DFT results

HSE06@PBE predicts that a (10-10) film of LiCl (about 14 Å thick, with Br for the outermost Cl) has an IP of 7.7 eV.
GGA-PBEsol predicts that K1 Na1 Nb1 O6 Ta1 in Pmmm (remark: doubtful) has a hole effective mass (harmonic mean over directions) of 1.803 mₑ.
rSCAN gives the neutral V(H) defect (site 1 of 2) in H2 Mg2 O5 Si1 in Cm (40 atoms/cell) (remark: doubtful: a label or description may not fit the structure that was computed) a largest local magnetic moment (spin contribution) of 0.726 μ_B.
GGA-PBEsol predicts that a Nb1 O4 Ti1(010) slab in Cmmm (13.5 Å thick film) has an average nearest-neighbor distance of 1.939 angstrom, a geometric slab thickness excluding atomic radii of 12.86 angstrom and a closest atom–atom distance of 1.806 angstrom.
PBE+D3 predicts that In4AlGa3O12 in R3 (remark: doubtful: it includes the strain energy of another functional's geometry) has a ΔE_mix vs. R3c InAlO3 and R3c InGaO3 of 3.678 meV atom⁻¹.
GGA-PBE predicts that Ni1 Ru3 in Pm-3m (remark: doubtful: it includes the strain energy of another functional's geometry) has a formation enthalpy of 0.2 eV atom⁻¹.
DFT-LDA predicts that Ga1 In1 O6 Y2 in R3 has a ΔE_mix vs. R32 YInO3 and R32 YGaO3 of -3.942 meV atom⁻¹.
DFT-LDA predicts that the (100) surface of VIrO4 in Cmmm (9.4 Å film) has a surface energy per unit area of 1.4 J/m^2.
GGA-PBEsol predicts that Ca1 Ni1 P2 Zn1 in I-4m2 has a lowest q = 0 optical phonon frequency ν_opt (minus sign if imaginary) of 69.42 cm⁻¹.
PET-MAD-S 1.6 (machine-learned potential) predicts that Al2 Au1 Cu1 in P21/m has a lowest q = 0 optical phonon frequency ν_opt (minus sign if imaginary) of 60.47 cm⁻¹.
PBE+D3(BJ) gives a Ga1 In2 N3(11-20) slab in P3m1 (3.4 Å thick film) (remark: doubtful: it includes the strain energy of another functional's geometry) a surface energy per unit area of 1.4 J/m^2.
GGA-PBEsol predicts that the Pb(Zr) defect (site 2 of 2) in Hf1 N4 Ti1 Zr2 in P2/m (1 in every 8 substituted) has a mean density of states in a window of roughly ±0.4 eV centred on E_F of 0.346 states/eV per atom.
SevenNet-0+D3(BJ) (machine-learned potential) predicts that the neutral Ga(i) defect in Ga2 In2 Se3 Te1 in R3m (supercell size: 32 atoms, reference: pure elements) has a formation energy E_f of 0.4 eV.
MACE-MPA-0 (machine-learned potential) predicts that Al2 Ga3 In1 P6 in C2 has a formation enthalpy of -0.5 eV atom⁻¹.
rev-vdW-DF2 gives PdTeSe in P3m1 a formation enthalpy of -0.3 eV atom⁻¹.
TPSS predicts that a Ca1 Pb1 Te2(11-20) slab in R-3m (9.0 Å thick film) (remark: doubtful: it includes the strain energy of another functional's geometry) has a surface energy per unit area of 0.4 J/m^2.
GGA-PBEsol predicts that an Al1 Mn2 Ta1(110) slab in Fm-3m (4.2 Å thick film) has a magnetic moment of 0.8 μB per atom.
SevenNet-0 (machine-learned potential) gives an As2 B1 Ga1(11-20) slab in R3m (3.7 Å thick film) a surface energy per unit area of 0.3 J/m^2.
DFT-LDA predicts that LaScTaNbO8 in C2 has a mass per unit volume of 6.843 g/cm³, an average nearest-neighbor distance of 1.951 angstrom, a lattice constant a of 6.896 angstrom, a cell length b of 10.76 angstrom, a c-axis length of 5.008 angstrom and a cell angle beta (conventional cell) of 130.1 deg.
MS2 predicts that a Ba1 Cu1 F1 Te1(100) slab in P4/nmm (6.5 Å thick film) has a CBM depth below vacuum of 2.1 eV.
CHGNet 0.3.0 (machine-learned potential) gives an As1 Sb1(11-20) slab in R3m (6.1 Å thick film) a surface energy per unit area of 0.1 J/m^2.
PBE+U predicts that Hf2TiSnO8 in P2 has a ΔE_mix vs. P2/c HfTiO4 and P2/c HfSnO4 of 9.630 meV atom⁻¹.
GGA-PBE predicts that the neutral Ti(Ta) defect in N2 Ta1 Ti1 in P-3m1 (supercell size: 36 atoms, reference: pure elements) has a formation energy E_f of -1.1 eV.
HSE06@PBE predicts that a freestanding sheet of Ga2 S1 Se1 in R3m (1 ML) has a theoretical band gap of 3.1 eV.
GGA-PBE gives an Au2 Pd1(001) slab in I4/mmm (5.9 Å thick film) (remark: doubtful) a mean density of states in a window of roughly ±0.2 eV centred on E_F of 0.442 states/eV per atom.
Experimentally, PbSb2O6 (P-31m) has a band gap of 3.54 eV (powder, UV-vis diffuse reflectance). GGA-PBEsol predicts that rosiaite-type PbSb2O6 has a theoretical band gap of 1.8 eV.
Tersoff (force field) predicts that SiGe7 in P-43m has a transverse sound velocity v_t of the polycrystalline aggregate of 3.397 km s⁻¹ and a Debye temperature from elastic constants of 397.0 K.
optB88-vdW predicts that a sheet of α-SnSe in Pnma (1 layer) (remark: doubtful) has a hole effective mass (harmonic mean over directions) of 0.233 mₑ.
In experiments on SrF2 (Fm-3m), the ionisation energy is 10.96 eV (printed as work function, Fermi energy plus half the gap). HSE06@PBE gives a cubic SrF2(110) slab in Fm-3m (12.2 Å thick film) an IP of 8.3 eV.
GGA-PBE gives the Y(La) defect in tetragonal LaC2 (1 in every 8 substituted) an energy of substitution of 0.1 eV.
GGA-PBEsol predicts that a Hf1 O4 Ti1(110) slab in C2/m (3.6 Å thick film) has an average nearest-neighbor distance of 1.875 angstrom, a geometric slab thickness excluding atomic radii of 2.485 angstrom and a closest atom–atom distance of 1.762 angstrom.
GGA-PBE gives Al1 Co1 Cu1 in F-43m a magnetic moment of 0.2 μB per atom.